DFT results

| compound | space group | case | theory | remark | result | expt. |
|---|---|---|---|---|---|---|
| TiMoCN | P3m1 | +1% uniaxial strain along [0001], other dimensions held | DFT (PBE) | - | theoretical electronic band gap 0.00 eV | - |
| MnGeO4 | Cmmm | (001) in-plane biaxial strain of +1% | PBEsol+U | - | magnetic moment per atom 0.00 μ_B/atom | - |
| Al3PAsSb | P3m1 | under uniaxial strain of -1% in the [11-20] direction | DFT (PBE) | - | mean transverse normal strain 0.236 % | - |
| hexagonal Gd2O3 | P-3m1 | - | DFT (LDA) | - | mean atomic volume 13.5 Å³/atom | Gd2O3 (Ia-3): volume 15.70 Å³/atom (diffraction) |
| germanium | P63/mmc | - | rev-vdW-DF2 | doubtful | Fermi velocity averaged over the Fermi surface 12.87 10⁵ m/s | - |
| Ge3Sn3N8 | P-6 | - | DFT (PBE) | doubtful | hole effective mass (harmonic mean over directions) 1.918 m_e | - |
| Pd5Hg | P3m1 | (11-20) in-plane biaxial strain of +1% | DFT (PBE) | doubtful | electronic DOS in a window of about ±0.4 eV centered on the Fermi energy 1.250 states/eV per atom | - |
| GeSc2Se2Te2 | P1 | - | PET-OMAD-S (machine-learned potential) | - | isotropic shear modulus μ (Hill approximation) 28.53 GPa; Young's modulus (Voigt–Reuss–Hill average) 71.47 GPa; highest Γ-point phonon frequency of the simulation cell 262.0 cm^-1; energy per atom referenced to the Imm2 atomic arrangement 23.79 meV per atom | - |
| Pt4S3Se3Te2 | Pm | - | PBE+D3(BJ) | - | mean atomic volume 20.2 Å³/atom | - |
| Ta3GeO8 | I-42m | - | DFT (PBE) | doubtful: it includes the strain energy of another functional's geometry | formation enthalpy -2.28 eV atom⁻¹ | - |
| SnSi3Ge4 | P-43m | (001) in-plane biaxial strain of -1% | GFN1-xTB (tight binding) | without LO-TO splitting | highest optical phonon frequency at Γ 342 cm^-1 | - |
| Ba2ZrPbO6 | P4/mmm | +3% biaxial strain in the (001) plane | DFT (PBE) | doubtful | strain energy Es 21.28 meV per atom | - |
| TiTa2NbSi8 | Pmm2 | - | DFT (PBE) | - | formation enthalpy -0.37 eV atom⁻¹ | - |
| CuVOSe | Pmm2 | - | TPSS | - | electronic DOS in a window of about ±0.2 eV centered on the Fermi energy 0.525 states/eV per atom; Fermi velocity averaged over the Fermi surface 2.928 10⁵ m/s; DOS spin polarization near EF 65.43 %; highest spin magnetic moment among all atomic sites 1.743 μB | - |
| CsRbH2 | P4/mmm | - | DFT (r2SCAN) | - | softest optical mode frequency at q = 0 (negative if unstable) 32.52 cm^-1 | - |
| Ti2Ta2NbVC6 | Amm2 | under uniaxial strain of -4.5% in the [001] direction | DFT (r2SCAN) | - | maximum first-shell bond length around tantalum 2.217 Å; mean transverse normal strain 0.864 % | - |
| tungsten trioxide | P4/nmm | - | HSE06@PBE | - | theoretical minimum vertical band gap 2.211 eV | WO3 (P21/c): smallest direct gap 3.5 eV (direct optical gap, photoelectrochemical) |
| Pt4Tl2Bi3Br3 | - | 2D sheet, with the lattice vectors of Pt4Tl2Bi3I3 | DFT (r2SCAN) | - | ⟨dNN⟩ 2.724 Å; thickness d from the bottommost to the topmost atom 3.437 Å; average distance from the Br site to its 3 nearest neighbors 2.728 Å | - |
| chalcopyrite CuInS2 | I-42d | - | DFT (r2SCAN) | - | theoretical electronic band gap 0.37 eV | band gap 1.5 eV (chalcopyrite) |
| MgCu2-type BaPd2 | - | - | DFT (PBE) | - | softest optical mode frequency at q = 0 (negative if unstable) 83.48 cm^-1 | - |
| Sn5Ge3 | Cm | ordered, space group Cm, 50% unlike pairs | DFT (r2SCAN) | - | formation enthalpy 0.08 eV atom⁻¹ | - |
| SrCaZr2O6 | P4/mmm | - | LDA+U | doubtful | hole effective mass (harmonic mean over directions) 1.253 m_e | - |
| Ge3Si3N8 | Pm | +1% uniaxial strain along [100] | DFT (PBE) | - | mean atomic volume 11.7 Å³/atom | - |
| Mo2ReS5Se | - | 2D sheet | DFT (PBEsol) | - | cell length a 3.143 Å; unit cell dimension b 16.66 Å; ⟨dNN⟩ 2.384 Å; thickness d from the bottommost to the topmost atom 3.238 Å; smallest first-neighbour distance of rhenium 2.346 Å; maximum first-shell bond length around rhenium 2.521 Å | - |
| 19H-silicon carbide | - | (10-10) in-plane biaxial strain of +0.5% | SevenNet-0 (machine-learned potential) | - | strain energy Es 0.691 meV per atom; ⟨σ∥⟩ (tension positive) 2.096 GPa | - |
| Cs4LiAgV2O8 | Cm | under uniaxial strain of -1.5% in the [100] direction | MACE-MPA-0 (machine-learned potential) | - | mean atomic volume 21.1 Å³/atom | - |
| Ga2NAs | P3m1 | +1% biaxial strain in the (10-10) plane, other dimensions held | SCAN | - | electronic DOS in a window of about ±0.2 eV centered on the Fermi energy 0.139 states/eV per atom | - |
| CuInSn2P4 | I-4 | - | DFT (PBEsol) | - | cell length a 5.694 Å; c-axis lattice parameter 11.38 Å; mass density 4.856 g/cm³; ⟨dNN⟩ 2.372 Å; smallest first-neighbour distance of phosphorus 2.274 Å; maximum first-shell bond length around phosphorus 2.546 Å | - |
| MnCoPt | I4mm | (100) in-plane biaxial strain of +0.5% | SevenNet-0 (machine-learned potential) | - | mean atomic volume 13.2 Å³/atom | - |
| jadeite (NaAlSi2O6) | - | (001) in-plane biaxial strain of +0.75% | DFT (PBE) | - | average electron effective mass 0.43 m_e | - |
| sodium manganese dioxide | P-1 | (001) in-plane biaxial strain of -3.6% | DFT (PBEsol) | - | magnetic moment per atom 0.00 μ_B/atom | - |
| YGaO3 | R-3 | ordered, space group R-3, 71% unlike pairs | DFT (PBEsol) | - | mass density 5.791 g/cm³; ⟨dNN⟩ 2.016 Å | - |